{"compound": "NbPtSe2Te2", "space_group": "P-3m1", "method": "rVV10", "V/N [Å^3/atom]": 25.1}
{"compound": "Sc4IrCu3", "space_group": "P4/mmm", "method": "PET-MAD-S 1.6 (machine-learned potential)", "V/N [Å^3/atom]": 17.0}
{"compound": "ilmenite CdSnO3", "space_group": "R-3", "system": "uniaxial strain ∥ [1-100]: +2.4%", "method": "r²SCAN", "V/N [Å^3/atom]": 13.1}
{"compound": "SrReTeO6", "space_group": "P312", "method": "r²SCAN", "V/N [Å^3/atom]": 14.8}
{"compound": "H8Ni3P2O12", "space_group": "P21/c", "method": "HSE", "V/N [Å^3/atom]": 8.4}
{"compound": "AgCu", "space_group": "R-3m", "method": "MACE-MPA-0 (machine-learned potential)", "V/N [Å^3/atom]": 15.2}
{"compound": "C14H12N2O4", "space_group": "P-1", "system": "-0.8% equibiaxial strain in (001)", "method": "r2SCAN+rVV10", "V/N [Å^3/atom]": 9.0, "experiment": "unstrained C14H12N2O4 (P-1): volume 9.71 Å³/atom (173 K, diffraction)"}
{"compound": "Sr2RhZnN", "space_group": "P4/mmm", "method": "MACE-MPA-0 (machine-learned potential)", "V/N [Å^3/atom]": 23.0}
{"compound": "InGaP2", "space_group": "P3m1", "method": "GFN1-xTB (tight binding)", "V/N [Å^3/atom]": 24.1}
{"compound": "Co3PtNi2", "space_group": "P2/m", "method": "EAM (force field)", "V/N [Å^3/atom]": 11.5}
{"compound": "Co2B3", "space_group": "P63/mmc", "method": "HISS", "V/N [Å^3/atom]": 7.6}
{"compound": "Ru2GeSi", "space_group": "P21", "method": "GGA-PBEsol", "V/N [Å^3/atom]": 13.5}
{"compound": "HfV2SiC4", "space_group": "P3m1", "system": "pressurized to 8 GPa", "method": "PET-OMAD-S (machine-learned potential)", "V/N [Å^3/atom]": 11.4}
{"compound": "TaCo7", "space_group": "Fm-3m", "method": "EAM (force field)", "V/N [Å^3/atom]": 11.9}
{"compound": "Au4Ag2Cd3", "space_group": "C2/m", "system": "-2.4% equibiaxial strain in (010)", "method": "r²SCAN", "V/N [Å^3/atom]": 18.6}
{"compound": "Mg3Y3PtAgAl", "space_group": "P-6", "method": "GGA-PBEsol", "V/N [Å^3/atom]": 22.3}
{"compound": "C6H18Cr2N12", "space_group": "R-3", "system": "+1.6% uniaxial strain along [1-100]", "method": "r2SCAN+rVV10", "V/N [Å^3/atom]": 10.1}
{"compound": "CO2", "space_group": "Pa-3", "system": "+3% uniaxial strain along [110]", "method": "r2SCAN+D3(BJ)", "V/N [Å^3/atom]": 13.7, "experiment": "unstrained CO2 (Pa-3): volume 14.82 Å³/atom (150 K, diffraction)"}
{"compound": "Pb2CuWO6", "space_group": "C2/m", "method": "GGA-PBEsol", "V/N [Å^3/atom]": 12.9}
{"compound": "N", "space_group": "P63/mmc", "method": "PET-OMat-S+D3(BJ) (machine-learned potential)", "V/N [Å^3/atom]": 21.8}
{"compound": "Ti4CoPd", "space_group": "P4/mmm", "method": "r²SCAN", "V/N [Å^3/atom]": 15.2}
{"compound": "Ru3Ni2Cu", "space_group": "P4mm", "method": "PET-OMat-S (machine-learned potential)", "V/N [Å^3/atom]": 12.6}
{"compound": "W6Mo3Cr3C7N5", "space_group": "P1", "system": "-0.5% equibiaxial strain in (001)", "method": "MACE-MPA-0 (machine-learned potential)", "V/N [Å^3/atom]": 9.8}
{"compound": "C6H6In2F2S4", "space_group": "P-1", "system": "pressurized to 1 GPa", "method": "r2SCAN+D3(BJ)", "V/N [Å^3/atom]": 13.9}
{"compound": "Mg3WPd12", "space_group": "P4/mmm", "system": "pressurized to 12 GPa", "method": "r²SCAN", "V/N [Å^3/atom]": 14.2}
{"compound": "TaIrCo4", "space_group": "F-43m", "system": "-1.5% equibiaxial strain in (001)", "method": "MACE-MPA-0 (machine-learned potential)", "V/N [Å^3/atom]": 12.3}
{"compound": "MnSnPb", "space_group": "Ima2", "method": "PET-OMat-S (machine-learned potential)", "V/N [Å^3/atom]": 21.5}
{"compound": "Sr3Mg2Cu2As4", "space_group": "P-3m1", "method": "r²SCAN", "V/N [Å^3/atom]": 23.5}
{"compound": "SnGe4C7", "space_group": "P3m1", "method": "PET-MAD-S 1.6 (machine-learned potential)", "V/N [Å^3/atom]": 11.6}
{"compound": "TiHf2VO8", "space_group": "C222", "method": "GGA-PBEsol", "V/N [Å^3/atom]": 12.4}
{"compound": "Cu4SrCS", "space_group": "P-6m2", "method": "r²SCAN", "V/N [Å^3/atom]": 17.3}
{"compound": "Sc2NbMo3", "space_group": "R-3m", "method": "r2SCAN+rVV10", "V/N [Å^3/atom]": 18.5}